Relaxed structures from a DFT study of C on O's site in PbTiO3 (P4mm)

They can include metastable forms and reference structures, such as a clean host or a free molecule. Learned potentials proposed many of the starting structures, and made any amorphous part.

A periodic cell (CO35Pb12Ti12, charge +6), relaxed in r2SCAN with forces of up to 0.24 eV/Å left:
60
Lattice="7.6846 -3.8423 4.4826 3.8423 7.6846 -4.4826 -3.8423 7.6846 4.4826" pbc="T T T"
O 3.787 5.75 -2.657
Ti 5.775 5.711 -2.297
Ti 1.9 5.723 -2.143
O 1.783 9.542 -0.563
O 5.775 5.72 -0.534
O 1.882 1.932 -0.271
O 1.908 5.71 -0.31
Pb 4.062 3.826 -0.041
Pb 7.732 7.58 0.018
Pb 3.904 7.665 0.01
Pb 3.268 11.404 -0.039
Pb 7.752 3.76 0.091
Pb 0.007 7.87 0.059
Pb -0.153 11.489 0.187
O 5.764 -0.075 1.633
Ti 1.897 1.789 1.64
O 3.831 5.681 1.608
O 7.696 5.738 1.595
O 5.751 7.684 1.625
O 7.732 1.839 1.742
O 3.809 1.94 1.697
O 5.799 3.797 1.696
O 0.032 5.625 1.746
Ti 1.9 5.888 1.708
O 1.955 7.681 1.716
O 3.868 9.677 1.651
O 1.904 0 1.804
O 0.009 1.99 1.811
O 9.59 3.784 1.795
O -0.019 9.559 1.842
O 1.834 11.492 1.825
Ti 5.803 5.722 2.041
Ti 5.775 1.885 2.053
Ti 9.577 5.706 2.138
Ti 5.765 9.471 2.078
Ti 1.93 9.61 2.244
Ti -1.95 9.577 2.354
O 1.945 3.645 2.888
O 5.73 -1.959 3.813
O 5.795 1.789 3.835
O 1.953 5.677 3.781
O 5.874 5.776 3.818
O 5.79 9.578 3.84
C 1.935 4.389 3.937
O -2.042 5.746 3.957
O 1.971 9.563 3.999
Pb 7.439 0.029 4.482
Pb 4.42 3.748 4.467
Pb 0.036 7.549 4.503
Pb 3.943 7.659 4.608
Pb 7.544 11.31 4.56
O 1.932 3.943 5.177
O 3.794 2.039 6.139
O -0.015 5.683 6.144
O 5.676 -0.01 6.169
O 5.855 3.83 6.323
O 3.888 5.656 6.253
O 5.75 7.629 6.358
Ti 1.925 5.795 6.533
Ti 5.706 1.893 6.674

A periodic cell (CO35Pb12Ti12, charge +6), relaxed in r2SCAN with forces of up to 0.12 eV/Å left:
60
Lattice="7.6846 -3.8423 4.4826 3.8423 7.6846 -4.4826 -3.8423 7.6846 4.4826" pbc="T T T"
O 3.871 5.914 -2.798
Ti 5.623 5.614 -2.414
O 5.667 5.781 -0.656
O 1.942 5.768 -0.613
O 1.933 9.565 -0.576
O 1.95 1.939 -0.523
Pb 3.832 11.321 -0.057
Pb 7.711 3.95 -0.021
Pb 3.798 4.031 -0.029
Pb -0.019 11.416 0.03
Pb 0.037 7.668 0.102
Pb 3.813 7.663 0.099
Pb 7.638 7.659 0.27
O 9.543 3.837 1.611
O -0.001 1.786 1.663
O 7.675 1.86 1.721
O 5.602 3.845 1.72
O 7.637 5.718 1.724
O 3.823 9.56 1.728
O 3.571 -1.094 1.8
C 4.181 0.034 1.834
O 5.475 0.009 1.796
O 3.631 1.198 1.822
O 1.985 3.842 1.787
O 0.002 5.728 1.805
O 3.805 5.79 1.773
O 5.755 7.675 1.771
O 0.031 9.634 1.794
O 2.017 11.535 1.762
O 1.848 7.674 1.874
Ti 9.615 1.954 2.107
Ti 1.762 2.078 2.074
Ti 5.915 2.075 2.066
Ti 9.561 5.706 2.148
Ti 5.726 5.767 2.198
Ti 5.732 9.58 2.158
Ti 1.952 5.771 2.296
Ti 1.967 9.596 2.259
Pb -0.096 7.697 3.623
O 5.72 -2.025 3.73
O 1.799 1.874 3.823
O 5.797 1.968 3.833
O 5.739 9.625 3.924
O -1.903 5.78 4.001
O 5.774 5.78 3.966
O 1.9 9.595 4.028
O 1.871 5.785 4.078
Pb 3.999 7.71 4.422
Pb 7.49 11.556 4.363
Pb 7.583 0.12 4.528
Pb 3.995 3.729 4.54
O 1.812 3.817 6.125
O 5.759 -0.039 6.215
O 3.831 1.94 6.216
O 3.862 5.811 6.209
O 5.813 7.722 6.152
O 5.801 3.849 6.287
Ti 2.079 5.612 6.447
Ti 5.728 1.862 6.712
Ti 5.787 5.849 6.662

A periodic cell (CO35Pb12Ti12, charge +6), relaxed in r2SCAN with forces of up to 0.12 eV/Å left:
60
Lattice="7.6846 -3.8423 4.4826 3.8423 7.6846 -4.4826 -3.8423 7.6846 4.4826" pbc="T T T"
O 3.876 5.978 -2.843
Ti 5.616 5.634 -2.421
O 1.968 5.794 -0.65
O 5.654 5.834 -0.673
O 1.925 2.005 -0.624
O 1.915 9.606 -0.588
Pb 7.726 3.995 -0.053
Pb 3.757 4.047 -0.044
Pb 3.795 11.384 -0.04
Pb 0.033 7.689 0.073
Pb 3.793 7.681 0.102
Pb 7.642 7.701 0.254
O 9.535 3.88 1.581
O -0.012 1.825 1.688
O 7.697 1.885 1.688
O 5.604 3.87 1.689
O 7.629 5.756 1.697
O 3.805 9.616 1.73
C 4.075 -0.089 1.808
O 5.349 0.109 1.768
O 3.265 0.895 1.784
O 2.004 3.856 1.781
O 0.003 5.758 1.777
O 3.803 5.821 1.753
O 5.745 7.709 1.765
O 0.027 9.645 1.752
O 1.97 11.557 1.757
O 1.856 7.702 1.853
Ti 5.952 2.101 2.013
Ti 9.642 1.997 2.068
Ti 9.547 5.742 2.138
Ti 5.725 9.62 2.124
Ti 1.721 2.106 2.158
Ti 5.718 5.793 2.173
Ti 1.95 9.619 2.248
Ti 1.939 5.793 2.283
Pb -0.129 7.773 3.589
O 5.762 -1.949 3.719
O 5.776 1.986 3.778
O 1.784 1.965 3.91
O 5.769 5.807 3.944
O 5.751 9.682 3.888
O -1.915 5.823 3.968
O 1.867 9.62 4.024
O 1.87 5.821 4.057
Pb 3.996 7.732 4.361
Pb 7.579 0.124 4.5
Pb 3.98 3.768 4.513
Pb 7.669 7.617 4.463
O 1.816 3.874 6.133
O 3.84 5.894 6.14
O 5.834 7.775 6.086
O 5.756 -0.005 6.193
O 3.828 1.974 6.187
O 5.788 3.876 6.236
O -0.142 6.358 6.253
Ti 2.052 5.664 6.427
Ti 5.765 5.9 6.571
Ti 5.727 1.903 6.677
Pb 3.66 3.916 8.813

A periodic cell (CO68Pb23Ti23, charge +6), relaxed in r2SCAN:
115
Lattice="-11.5269 3.8423 0 0 -11.5269 4.4826 -3.8423 7.6846 8.9651" pbc="T T T"
O -3.885 -1.885 1.637
O -5.909 0.009 1.61
O -1.984 0.026 1.583
O -11.521 2.091 1.647
O -9.512 0.007 1.671
O -3.836 1.991 1.671
O -7.961 2.747 1.727
Ti -9.762 1.76 2.011
Ti -5.604 1.781 1.994
Ti -9.6 -1.964 2.079
Ti -5.797 -1.945 2.057
Ti -1.976 -1.891 2.075
Ti -1.893 1.913 2.107
O -5.785 1.881 3.734
O -1.887 -5.837 3.849
O -9.569 -1.975 3.844
O -5.833 -1.954 3.826
O -1.977 -1.93 3.836
O -9.652 1.947 3.753
O -9.647 5.753 3.818
O -9.619 -5.826 3.923
O -5.772 -5.776 3.947
O -1.911 1.911 3.859
Pb -3.632 -7.663 4.367
Pb -7.636 -3.632 4.376
Pb -11.526 -3.733 4.452
Pb -3.742 -3.742 4.482
Pb -11.518 0.032 4.569
Pb -3.843 -0.008 4.582
Pb -7.666 0.064 4.552
Pb -11.545 3.821 4.562
Pb -3.857 3.815 4.551
Pb -7.716 3.822 4.707
O -1.84 -7.72 6.088
O -1.921 -3.878 6.135
O -5.874 -3.846 6.133
O -11.473 -1.949 6.13
O -7.678 -1.889 6.107
C -7.354 -7.653 6.247
O -6.061 -7.679 6.204
O -7.902 -6.491 6.241
O -11.474 -5.936 6.153
O -3.803 -5.853 6.16
O -9.505 -3.831 6.199
O -3.871 -1.978 6.151
O -9.612 0.026 6.15
O -5.759 0.012 6.183
O -11.542 1.908 6.169
O -7.687 1.926 6.192
O -3.859 1.929 6.151
O -13.484 3.817 6.172
O -9.624 3.832 6.176
O -5.76 3.841 6.165
O -11.544 5.764 6.177
O -7.706 5.759 6.166
O -13.46 7.673 6.174
Ti -5.573 -5.617 6.513
Ti -1.834 -5.781 6.6
Ti -9.729 -5.577 6.561
Ti -5.777 -1.883 6.63
Ti -1.931 -1.941 6.625
Ti -9.566 -1.846 6.619
Ti -9.628 1.919 6.65
Ti -5.762 1.918 6.647
Ti -13.469 5.723 6.601
Ti -9.637 5.746 6.611
Ti -5.787 5.765 6.58
O -5.747 -5.721 8.253
O -13.384 -1.933 8.355
O -5.787 -1.913 8.39
O -9.596 -1.85 8.374
O -13.446 1.884 8.383
O -9.635 1.899 8.409
O -5.724 1.958 8.414
O -13.452 5.771 8.37
O -9.665 5.774 8.382
O -5.779 5.821 8.355
O -13.46 9.646 8.415
Pb -11.541 7.471 8.814
Pb -3.936 3.758 8.938
Pb -7.658 7.608 8.92
Pb -3.817 -3.852 9.039
Pb -7.688 -3.847 9.036
Pb -11.526 -0.021 8.983
Pb -3.849 -0.022 9.015
Pb -11.541 3.746 9.035
Pb -7.713 3.817 9.039
Pb -11.55 -3.827 9.09
Pb -7.718 -0.006 9.061
O -3.859 -5.76 10.642
O -5.779 -3.851 10.619
O -3.848 -1.957 10.631
O -5.747 0.009 10.636
O -3.819 1.965 10.603
O -9.616 3.831 10.644
O -5.742 3.884 10.609
O -11.549 5.721 10.562
O -9.616 -3.852 10.68
O -11.532 -1.896 10.734
O -7.696 -1.908 10.655
O -13.413 -0.018 10.713
O -9.635 -0.001 10.742
O -11.533 1.886 10.735
O -7.67 1.936 10.671
O -13.477 3.819 10.653
Ti -5.769 -1.917 11.023
Ti -5.735 1.934 11.037
Ti -13.514 -1.983 11.117
Ti -9.572 -1.97 11.14
Ti -13.502 1.943 11.112
Ti -9.56 1.953 11.138
Pb -11.572 -0.01 12.469
O -5.763 -1.919 12.803
O -9.635 -1.918 12.92
Pb -4.042 -3.82 13.29

A periodic cell (CO68Pb23Ti23, charge +5, atomic moments summing to 0.7 μB), relaxed in r2SCAN:
115
Lattice="-11.5269 3.8423 0 0 -11.5269 4.4826 -3.8423 7.6846 8.9651" pbc="T T T"
Ti -9.6 1.697 1.444
O -1.92 0.02 1.646
O -11.471 2.019 1.582
O -7.714 2.007 1.579
O -3.829 -1.904 1.717
O -9.608 -0.044 1.678
O -5.796 0.025 1.678
O -3.833 1.938 1.707
Ti -9.602 -1.995 2.133
Ti -5.738 -1.901 2.129
Ti -1.891 -1.896 2.106
Ti -5.767 1.941 2.123
Ti -1.903 1.925 2.123
C -9.616 3.775 2.798
O -9.589 4.926 3.259
O -9.594 2.663 3.353
O -5.736 -5.792 3.882
O -1.871 -5.72 3.89
O -9.614 -1.909 3.885
O -5.787 -1.883 3.905
O -1.886 -1.896 3.869
O -5.776 1.945 3.886
O -1.902 1.918 3.886
O -9.604 -5.809 4.018
Pb -7.39 -7.676 4.351
Pb -7.481 -3.671 4.432
Pb -11.687 -3.642 4.446
Pb -3.803 -7.673 4.585
Pb -3.797 -3.837 4.606
Pb -11.582 0.033 4.617
Pb -7.64 0.003 4.614
Pb -3.864 -0.013 4.619
Pb -3.8 3.811 4.613
Pb -7.443 3.828 4.733
Pb -11.778 3.838 4.759
Ti -9.597 -5.51 5.915
O -7.717 -5.838 6.041
O -5.742 -7.682 6.1
O -11.477 -5.82 6.061
O -9.594 -3.768 6.144
O -11.525 -1.878 6.125
O -7.683 -1.877 6.129
O -1.875 -7.676 6.156
O -3.832 -5.754 6.196
O -5.808 -3.848 6.152
O -1.904 -3.84 6.199
O -3.852 -1.948 6.235
O -5.765 -0.007 6.196
O -9.607 0.084 6.17
O -3.844 1.927 6.229
O -9.604 3.845 6.237
O -7.686 5.744 6.21
O -13.439 7.695 6.224
O -11.537 1.944 6.273
O -7.678 1.931 6.254
O -13.505 3.831 6.288
O -5.711 3.835 6.273
O -11.533 5.753 6.255
Ti -5.776 -5.772 6.588
Ti -9.606 -1.8 6.599
Ti -1.928 -5.771 6.665
Ti -1.943 -1.955 6.737
Ti -5.76 -1.945 6.665
Ti -5.759 1.876 6.689
Ti -9.598 5.724 6.707
Ti -13.467 5.77 6.715
Ti -5.766 5.777 6.656
Ti -9.612 1.977 6.752
O -5.793 -5.796 8.349
O -13.416 -1.966 8.426
O -5.793 -1.978 8.426
O -9.618 -1.878 8.354
O -5.762 5.817 8.416
O -13.469 1.869 8.493
O -9.616 1.933 8.512
O -5.723 1.897 8.456
O -13.475 5.756 8.467
O -9.611 5.774 8.475
O -13.433 9.629 8.504
Pb -4.011 3.676 8.94
Pb -11.355 7.534 8.955
Pb -3.85 -3.881 9.083
Pb -11.583 -3.818 9.113
Pb -7.643 -3.829 9.07
Pb -3.839 -0.05 9.092
Pb -11.516 -0.019 9.09
Pb -7.69 -0.008 9.069
Pb -11.535 3.802 9.11
Pb -7.702 3.873 9.101
Pb -7.696 7.73 9.071
O -9.612 -3.903 10.634
O -5.771 -3.863 10.635
O -7.686 -1.965 10.601
O -3.837 1.897 10.643
O -5.719 3.862 10.63
O -3.815 -5.758 10.718
O -11.542 -1.956 10.665
O -3.826 -1.971 10.709
O -13.428 -0.03 10.742
O -9.603 -0.025 10.674
O -5.761 -0.012 10.694
O -11.544 1.903 10.72
O -7.664 1.936 10.66
O -13.457 3.781 10.726
O -9.61 3.851 10.697
O -11.525 5.752 10.659
Ti -9.588 -1.962 11.059
Ti -5.772 -1.911 11.072
Ti -13.441 1.882 11.135
Ti -9.572 1.922 11.073
Ti -5.758 1.939 11.077
Ti -13.453 -1.923 11.151
O -5.786 -1.962 12.841
O -9.588 -1.933 12.826
Pb -4.101 -3.803 13.355

A periodic cell (CO68Pb23Ti23, charge +6), relaxed in r2SCAN:
115
Lattice="-11.5269 3.8423 0 0 -11.5269 4.4826 -3.8423 7.6846 8.9651" pbc="T T T"
O -3.877 -1.888 1.64
O -5.874 0.016 1.63
O -2 0.041 1.593
O -11.521 2.11 1.643
O -9.537 0.003 1.676
O -3.847 2.042 1.651
O -7.816 2.501 1.731
C -7.437 3.733 1.771
Ti -9.757 1.753 2.004
Ti -5.623 1.794 2.002
Ti -9.593 -1.968 2.066
Ti -5.788 -1.942 2.072
Ti -1.964 -1.885 2.072
Ti -1.919 1.922 2.125
O -5.747 1.901 3.744
O -9.652 1.969 3.743
O -9.566 -1.99 3.833
O -5.822 -1.955 3.838
O -1.969 -1.93 3.835
O -9.633 -5.795 3.85
O -1.859 -5.827 3.854
O -1.947 1.924 3.876
O -9.652 5.8 3.922
O -5.79 -5.769 3.959
Pb -3.607 -7.693 4.354
Pb -7.651 -3.642 4.38
Pb -11.5 -3.753 4.451
Pb -3.725 -3.728 4.478
Pb -11.503 0.027 4.569
Pb -3.837 0.004 4.587
Pb -7.66 0.065 4.556
Pb -11.546 3.818 4.58
Pb -3.858 3.816 4.562
Pb -7.699 3.837 4.722
O -1.827 -7.719 6.094
O -5.878 -3.854 6.133
O -1.903 -3.879 6.13
O -11.454 -1.954 6.129
O -7.673 -1.886 6.098
O -9.6 0.024 6.147
O -6.16 -7.607 6.211
O -8.234 -6.801 6.236
O -11.486 -5.929 6.205
O -3.78 -5.857 6.174
O -9.479 -3.854 6.217
O -3.861 -1.985 6.158
O -5.753 0.011 6.182
O -11.535 1.911 6.167
O -7.681 1.928 6.187
O -3.855 1.935 6.162
O -13.479 3.816 6.188
O -9.62 3.836 6.181
O -5.759 3.848 6.18
O -11.548 5.774 6.189
O -7.697 5.767 6.18
O -13.457 7.686 6.199
Ti -5.534 -5.618 6.508
Ti -1.813 -5.787 6.603
Ti -9.557 -1.856 6.624
Ti -5.773 -1.887 6.622
Ti -1.923 -1.944 6.633
Ti -9.618 1.922 6.648
Ti -5.76 1.92 6.644
Ti -13.464 5.73 6.613
Ti -9.633 5.758 6.599
Ti -5.78 5.775 6.599
Ti -9.762 -5.584 6.664
O -5.766 -5.727 8.243
O -13.371 -1.932 8.355
O -9.579 -1.857 8.379
O -5.797 -1.917 8.381
O -13.435 1.876 8.392
O -9.62 1.907 8.405
O -5.73 1.963 8.412
O -13.442 5.782 8.38
O -9.661 5.786 8.375
O -5.771 5.838 8.373
O -13.465 9.68 8.437
Pb -11.519 7.473 8.82
Pb -3.939 3.76 8.935
Pb -7.668 7.615 8.927
Pb -3.819 -3.859 9.032
Pb -7.678 -3.839 9.043
Pb -11.512 -0.019 8.98
Pb -3.86 -0.012 8.991
Pb -11.518 3.764 9.015
Pb -7.702 3.82 9.044
Pb -11.559 -3.804 9.11
Pb -7.716 0.002 9.062
O -5.771 -3.845 10.627
O -3.853 -1.939 10.591
O -5.748 0.016 10.626
O -3.815 1.956 10.594
O -13.464 3.834 10.605
O -9.618 3.837 10.645
O -5.729 3.89 10.615
O -11.537 5.739 10.563
O -3.857 -5.749 10.652
O -9.615 -3.835 10.694
O -7.687 -1.904 10.656
O -13.417 -0.017 10.688
O -9.623 0.011 10.748
O -11.517 1.887 10.715
O -7.665 1.951 10.684
O -11.53 -1.887 10.751
Ti -5.761 -1.911 11.013
Ti -5.724 1.935 11.043
Ti -13.502 1.955 11.048
Ti -13.513 -1.964 11.138
Ti -9.567 -1.953 11.15
Ti -9.549 1.959 11.144
Pb -11.582 0.045 12.47
O -5.75 -1.9 12.795
O -9.615 -1.894 12.925
Pb -4.025 -3.814 13.31

A periodic cell (CO35Pb12Ti12, charge +6), relaxed in HSE06 with forces of up to 0.10 eV/Å left:
60
Lattice="7.6846 -3.8423 4.4826 3.8423 7.6846 -4.4826 -3.8423 7.6846 4.4826" pbc="T T T"
O 3.879 5.905 -2.796
Ti 5.608 5.593 -2.369
O 1.957 1.949 -0.586
O 1.959 5.76 -0.639
O 5.646 5.751 -0.645
O 1.936 9.566 -0.604
Pb 7.707 3.941 0.02
Pb 3.805 4.03 0.006
Pb 3.831 11.33 -0.026
Pb -0.014 11.425 0.049
Pb 0.041 7.668 0.12
Pb 3.814 7.659 0.142
Pb 7.639 7.653 0.292
O 9.555 3.834 1.605
O 0.012 1.788 1.681
O 7.679 1.857 1.722
O 5.613 3.827 1.735
O 7.642 5.718 1.72
O 3.825 9.568 1.723
O 3.523 -1.084 1.803
C 4.131 0.032 1.834
O 5.414 0.008 1.798
O 3.578 1.182 1.823
O 1.982 3.841 1.792
O 0.008 5.739 1.797
O 3.812 5.785 1.771
O 5.758 7.675 1.769
O 0.033 9.624 1.78
O 2.01 11.535 1.765
O 1.851 7.674 1.868
Ti 9.623 1.951 2.12
Ti 1.749 2.097 2.128
Ti 5.936 2.069 2.093
Ti 5.734 9.584 2.148
Ti 9.563 5.706 2.158
Ti 5.731 5.763 2.199
Ti 1.96 5.769 2.299
Ti 1.97 9.598 2.255
Pb -0.105 7.697 3.596
O 5.747 -2.032 3.722
O 1.786 1.912 3.845
O 5.811 1.958 3.823
O -1.907 5.775 3.938
O 5.775 5.794 3.932
O 5.746 9.632 3.881
O 1.878 5.791 4.036
O 1.904 9.587 3.983
Pb 4.017 7.719 4.424
Pb 7.491 11.551 4.388
Pb 7.59 0.115 4.563
Pb 3.999 3.734 4.565
O 1.82 3.836 6.133
O 5.818 7.728 6.129
O 5.762 -0.046 6.2
O 3.832 1.938 6.197
O 3.857 5.82 6.196
O 5.812 3.85 6.27
Ti 2.095 5.616 6.473
Ti 5.785 5.857 6.648
Ti 5.729 1.857 6.695

A periodic cell (CO35Pb12Ti12, charge +5, net moment 1 μB), relaxed in HSE06 with forces of up to 0.25 eV/Å left:
60
Lattice="7.6846 -3.8423 4.4826 3.8423 7.6846 -4.4826 -3.8423 7.6846 4.4826" pbc="T T T"
O 3.896 5.812 -2.867
Ti 1.955 9.585 -2.264
C 5.831 7.62 -1.723
O 5.86 6.515 -1.18
O 1.935 5.832 -0.637
O 1.98 9.526 -0.55
O 1.907 1.941 -0.47
Pb 11.239 3.909 -0.08
Pb 3.998 3.966 0.038
Pb -0.048 7.682 0.131
Pb 7.691 3.841 0.191
Pb 3.659 7.68 0.245
Pb 7.849 7.685 0.4
Ti 1.892 2.18 1.417
O 3.812 1.958 1.485
Ti 1.892 13.215 1.45
O 0.049 1.87 1.612
O 1.915 3.917 1.603
O 9.601 3.869 1.647
O 1.937 11.468 1.6
O 5.736 0.016 1.663
O 7.66 1.951 1.716
O 5.734 3.899 1.678
O -0.029 5.786 1.737
O 3.848 5.768 1.714
O -0.03 9.602 1.74
O 3.864 9.596 1.71
O 7.687 5.77 1.839
O 1.889 7.685 1.763
O 5.778 7.681 1.858
Ti 9.609 1.946 2.127
Ti 5.725 1.959 2.103
Ti 1.924 9.575 2.147
Ti 1.928 5.802 2.169
Ti -1.909 5.808 2.269
Ti 5.749 5.78 2.283
Ti 5.745 9.572 2.283
O 2.019 1.078 3.204
O 5.713 -1.915 3.83
O 5.726 1.922 3.838
O 1.936 5.758 3.889
O 1.927 9.62 3.867
O 5.737 5.718 4.018
O 5.717 9.658 4.007
O -1.896 5.82 4.062
Pb 0.262 7.705 4.41
Pb 7.484 0.223 4.463
Pb 7.495 7.507 4.523
Pb 0.195 3.735 4.56
Pb 3.906 3.87 4.706
Pb 3.851 7.705 4.662
O -0.015 5.743 5.996
O 1.931 3.799 6.185
O 3.853 5.753 6.234
O 5.771 7.672 6.229
O 5.833 0.027 6.291
O 3.872 1.914 6.33
O 5.742 3.843 6.284
Ti 1.876 5.773 6.585
Ti 5.744 5.787 6.678

A periodic cell (CO35Pb12Ti12, charge +5, net moment 1 μB), relaxed in DD-RSH-CAM with forces of up to 0.19 eV/Å left:
60
Lattice="7.6846 -3.8423 4.4826 3.8423 7.6846 -4.4826 -3.8423 7.6846 4.4826" pbc="T T T"
O 3.896 5.784 -2.882
Ti 1.961 9.588 -2.274
C 5.833 7.631 -1.771
O 5.859 6.534 -1.239
O 1.942 5.841 -0.663
O 1.994 9.515 -0.574
O 1.906 1.968 -0.461
Pb 11.228 3.915 -0.063
Pb 4.01 3.982 0.062
Pb -0.053 7.68 0.15
Pb 7.693 3.843 0.213
Pb 3.675 7.681 0.254
Pb 7.823 7.691 0.414
Ti 1.89 2.21 1.406
Ti 1.892 13.185 1.444
O 3.814 1.989 1.472
O 0.048 1.901 1.591
O 1.916 3.94 1.591
O 9.611 3.87 1.639
O 1.937 11.446 1.599
O 5.725 0.014 1.661
O 7.661 1.95 1.705
O 5.741 3.905 1.687
O -0.039 5.794 1.744
O 3.85 5.781 1.73
O 1.895 7.684 1.746
O -0.039 9.593 1.748
O 3.867 9.585 1.73
O 7.692 5.776 1.838
O 5.789 7.681 1.877
Ti 9.617 1.942 2.116
Ti 5.724 1.964 2.093
Ti 1.925 5.805 2.172
Ti 1.921 9.569 2.15
Ti -1.911 5.803 2.288
Ti 5.75 5.78 2.289
Ti 5.748 9.568 2.296
O 2.016 1.08 3.147
O 5.712 -1.925 3.816
O 5.725 1.924 3.815
O 1.924 5.767 3.882
O 1.913 9.602 3.859
O 5.742 5.711 4.015
O 5.721 9.664 4.01
O -1.891 5.786 4.074
Pb 0.278 7.702 4.431
Pb 7.466 0.248 4.469
Pb 7.488 7.49 4.541
Pb 0.204 3.725 4.583
Pb 3.913 3.866 4.733
Pb 3.845 7.702 4.678
O -0.011 5.709 5.991
O 1.936 3.791 6.199
O 3.853 5.75 6.236
O 5.763 7.661 6.227
O 5.817 0.036 6.282
O 3.878 1.911 6.347
O 5.734 3.842 6.307
Ti 1.874 5.767 6.586
Ti 5.742 5.786 6.696

A periodic cell (CO35Pb12Ti12, charge +6), relaxed in HSE06 with forces of up to 0.15 eV/Å left:
60
Lattice="7.6846 -3.8423 4.4826 3.8423 7.6846 -4.4826 -3.8423 7.6846 4.4826" pbc="T T T"
O 3.901 5.932 -2.776
Ti 5.584 5.587 -2.259
O 1.941 1.953 -0.693
O 1.979 5.726 -0.642
O 1.945 9.585 -0.605
O 5.598 5.712 -0.537
Pb 7.757 3.934 0.011
Pb 3.784 11.373 0.031
Pb 0.024 11.456 0.009
Pb 3.768 3.987 0.088
Pb 0.068 7.666 0.093
Pb 3.789 7.649 0.199
Pb 7.658 7.633 0.287
O 9.555 3.832 1.602
O 0.027 1.766 1.712
O 7.704 1.849 1.7
O 7.657 5.711 1.716
O 3.441 -1.085 1.83
O 5.328 0.015 1.792
O 3.481 1.174 1.85
O 5.636 3.809 1.766
O 0.026 5.753 1.778
O 3.8 5.768 1.828
O 5.742 7.67 1.786
O 0.053 9.602 1.756
O 3.813 9.587 1.759
O 1.99 11.545 1.798
C 4.049 0.032 1.855
O 1.959 3.829 1.869
O 1.861 7.674 1.896
Ti 9.648 1.948 2.12
Ti 5.97 2.05 2.078
Ti 5.751 9.598 2.097
Ti 1.719 2.099 2.249
Ti 9.579 5.701 2.155
Ti 5.745 5.758 2.195
Ti 1.938 5.776 2.346
Ti 1.958 9.599 2.289
Pb -0.17 7.718 3.592
O 5.797 -2.014 3.678
O 5.845 1.917 3.811
O 5.792 9.659 3.836
O -1.914 5.775 3.851
O 5.808 5.796 3.932
O 1.746 1.921 3.966
O 1.875 9.582 4.02
O 1.824 5.82 4.084
Pb 4.048 7.744 4.37
Pb 7.522 11.548 4.374
Pb 7.618 0.08 4.535
Pb 4.026 3.73 4.52
O 3.846 1.928 6.141
O 1.847 3.852 6.113
O 3.87 5.85 6.12
O 5.857 7.752 6.071
O 5.781 -0.063 6.169
O 5.83 3.847 6.192
Ti 2.12 5.633 6.418
Ti 5.747 1.852 6.617
Ti 5.8 5.875 6.55

A periodic cell (CO35Pb12Ti12, charge +6), relaxed in DD-RSH-CAM with forces of up to 0.15 eV/Å left:
60
Lattice="7.6846 -3.8423 4.4826 3.8423 7.6846 -4.4826 -3.8423 7.6846 4.4826" pbc="T T T"
O 3.894 5.919 -2.782
Ti 5.575 5.572 -2.25
O 1.94 1.956 -0.713
O 1.987 5.716 -0.663
O 1.948 9.589 -0.612
O 5.578 5.694 -0.536
Pb 7.757 3.934 0.038
Pb 0.037 11.448 0.026
Pb 3.79 11.351 0.046
Pb -0.058 3.931 0.071
Pb 3.775 4.004 0.086
Pb 0.072 7.665 0.123
Pb 3.791 7.655 0.221
Pb 7.665 7.635 0.308
O 9.568 3.836 1.6
O 0.02 1.783 1.714
O 7.714 1.837 1.698
O 7.664 5.725 1.715
O 3.391 -1.07 1.834
O 5.276 0.016 1.802
O 5.655 3.807 1.766
O 0.03 5.755 1.788
O 3.808 5.759 1.825
O 5.756 7.668 1.774
O 0.056 9.596 1.754
O 3.818 9.593 1.76
O 1.985 11.533 1.808
C 4.005 0.033 1.861
O 3.431 1.161 1.854
O 1.96 3.844 1.869
O 1.878 7.67 1.898
Ti 9.653 1.944 2.108
Ti 5.981 2.045 2.069
Ti 5.75 9.6 2.093
Ti 9.586 5.704 2.163
Ti 5.748 5.752 2.189
Ti 1.709 2.117 2.264
Ti 1.961 9.597 2.29
Ti 1.945 5.777 2.351
Pb -0.183 7.727 3.604
O 5.804 -2.026 3.656
O 5.853 1.915 3.791
O -1.924 5.778 3.838
O 5.795 9.666 3.819
O 5.814 5.804 3.915
O 1.729 1.942 3.97
O 1.892 9.582 4.01
O 1.848 5.818 4.08
Pb 4.075 7.743 4.36
Pb 7.505 11.564 4.375
Pb 4.033 3.725 4.538
O 3.845 1.92 6.134
O 1.864 3.851 6.114
O 3.878 5.854 6.108
O 5.856 7.746 6.062
O 5.781 -0.06 6.159
O 5.818 3.842 6.192
Ti 2.131 5.635 6.407
Ti 5.8 5.871 6.544
Ti 5.747 1.85 6.619

A periodic cell (CO35Pb12Ti12, charge +5, atomic moments summing to 0.7 μB), relaxed in r2SCAN with forces of up to 0.26 eV/Å left:
60
Lattice="7.6846 -3.8423 4.4826 3.8423 7.6846 -4.4826 -3.8423 7.6846 4.4826" pbc="T T T"
O 3.881 5.825 -2.851
Ti 1.955 9.58 -2.269
C 5.835 7.629 -1.708
O 5.859 6.52 -1.149
O 1.932 5.836 -0.613
O 1.911 1.935 -0.464
O 1.974 9.523 -0.514
Pb 11.236 3.919 -0.114
Pb 3.981 3.966 0.008
Pb -0.038 7.671 0.093
Pb 7.692 3.849 0.16
Pb 3.644 7.676 0.21
Pb 7.853 7.681 0.363
Ti 1.895 2.154 1.432
O 3.823 1.951 1.501
Ti 1.891 13.241 1.465
O 0.04 1.856 1.629
O 1.914 3.916 1.617
O 9.596 3.869 1.645
O 1.933 11.47 1.623
O 5.734 0.017 1.677
O 7.661 1.949 1.71
O 5.731 3.905 1.674
O -0.02 5.785 1.734
O 3.846 5.77 1.723
O -0.022 9.602 1.742
O 3.859 9.595 1.72
O 7.689 5.772 1.839
O 1.887 7.686 1.768
O 5.781 7.679 1.854
Ti 9.608 1.948 2.105
Ti 5.729 1.964 2.099
Ti -1.905 5.805 2.243
Ti 1.927 5.795 2.171
Ti 1.923 9.58 2.153
Ti 5.746 5.779 2.283
Ti 5.743 9.57 2.269
O 2.017 1.09 3.241
O 5.719 -1.914 3.865
O 5.731 1.931 3.877
O 1.931 5.752 3.93
O 1.922 9.622 3.913
O 5.72 9.658 4.035
O 5.735 5.71 4.057
O -1.894 5.818 4.068
Pb 7.51 0.223 4.424
Pb 0.269 7.705 4.384
Pb 0.179 3.738 4.536
Pb 7.516 7.512 4.494
Pb 3.836 7.707 4.63
Pb 3.898 3.861 4.672
O -0.008 5.746 6.014
O 1.926 3.797 6.189
O 3.847 5.756 6.223
O 5.773 7.675 6.219
O 5.844 0.021 6.29
O 3.87 1.907 6.317
O 5.74 3.842 6.268
Ti 1.879 5.774 6.577
Ti 5.748 5.783 6.648
